When a (0001)-oriented surface of trigonal La6Ir2Cu intermetallic (P-31m) is calculated with r2SCAN meta-GGA, the work function φ is 3.07 eV. We ran r2SCAN meta-GGA on Sr3AgSn2 (Pnma) and found that its volume is 34.4 A^3/atom. When tetragonal BaPdIn2Sn intermetallic (I4mm) is calculated with r2SCAN meta-GGA, the volume is 27.1 A^3/atom. When a (010)-oriented surface of orthorhombic MgAl2SiN4 (Pmn21) is calculated with band alignment in G0W0 (on r²SCAN's bands) (remark: about 0.6 eV less on a face of like energy), the IP (G0W0, most stable surface) is 7.31 eV and the electron affinity χ at the G_0W_0 level is 0.87 eV. When triclinic Y13Mg2 intermetallic (P-1) is calculated with r2SCAN meta-GGA, the largest atomic magnetic moment is 0.37 μB, the saturation magnetisation μ_0M_s is 0.00 T, the absolute value of the spin polarization at EF is 0.00 % and the E(lowest non-FM order) − E(FM) is -17 meV per magnetic atom. When orthorhombic Ir2Ga intermetallic (Pnma) is calculated with r2SCAN meta-GGA, the volume is 14.1 A^3/atom. We ran r²SCAN+rVV10 on the (101) surface of Hg2CdSe3 (Cc) and found that its specific surface energy is 0.36 J/m^2. We ran HSE06 hybrid DFT on rhombohedral protactinium vanadium oxide PaV3O6 (R3) and found that its formation energy is -2.98 eV/atom. We ran r²SCAN, from the Fermi surface on orthorhombic Zr2Co2Ga intermetallic (Immm) and found that its average Drude plasma frequency is 3.81 eV. When trigonal BaAg2MnV2O8 (P-3) is calculated with HSE06+D3, the formation energy is -2.06 eV/atom. When Zr5N6 (C2/m) is calculated with r2SCAN meta-GGA, the bulk modulus K is 219 GPa. When a (010)-oriented surface of orthorhombic lanthanum magnesium manganese oxide LaMg3Mn2O8 (Amm2) is calculated with r2SCAN meta-GGA, the ionization potential is 5.07 eV. We ran r2SCAN meta-GGA on Ca2Ni7ZnP3 (I-4m2) and found that its formation energy is -0.66 eV/atom. We ran r2SCAN meta-GGA on quaternary Heusler MnCoRhSn (F-43m) and found that its largest atomic magnetic moment is 3.72 μB, its saturation magnetisation μ_0M_s is 1.04 T, its absolute value of the spin polarization at EF is 43 % and its E(lowest non-FM order) − E(FM) is 145 meV per magnetic atom. In the lab, MnCoRhSn (F-43m) shows a saturation moment per atom of 1.208 μB (5 K, SQUID magnetometry). When trigonal Hf2N2S (P-3m1) is calculated with r²SCAN+rVV10, the volume is 14.1 A^3/atom. When a (10-13)-oriented surface of hexagonal Pt3In2 intermetallic (P63/mmc) is calculated with r2SCAN meta-GGA, the specific surface energy is 1.31 J/m^2. We ran r2SCAN meta-GGA on rhombohedral scandium aluminum boride ScAlB3 (R-3m) and found that its shear modulus G is 127 GPa and its Young's modulus is 307 GPa. When orthorhombic praseodymium indate (PrInO3) (Pnma) is calculated with HSE06 hybrid DFT (remark: 4f levels left out), the calculated band gap is 4.28 eV. We ran r²SCAN+rVV10, against HSE06's band edges on Pb-site Cu in beta-lead(II) oxide and found that its defect donor level below the conduction band edge is 2.02 eV, its acceptor ionization energy is 2.13 eV and its deepest defect level measured from the nearest band edge is 0.93 eV. We ran r2SCAN meta-GGA on hexagonal YPd2Al3 intermetallic (P6/mmm) and found that its formation energy is -0.90 eV/atom. When rhombohedral Pt3Ag2 intermetallic (R-3m) is calculated with r2SCAN meta-GGA, the volume is 15.9 A^3/atom. We ran DFT (PBEsol) on N at an interstitial site in tetragonal tantalum germanide Ta5Ge3 (I4/mcm) and found that its binding energy of a single interstitial N atom is 0.40 eV, its volume occupied by a single inserted N atom is 10.4 Å3 and its difference in total cell magnetic moment (with minus without one interstitial N atom) is 0.00 μB. When PtCr2O8 (P-3) is calculated with r²SCAN+rVV10, the layer exfoliation energy is 18.9 meV Å⁻² and the exfoliation energy E_exf (dispersion term omitted) is 5.9 meV Å⁻². We ran OFR2 on trigonal hafnium titanium nitride Hf2TiN3 (P-3m1) and found that its formation energy is -1.87 eV/atom.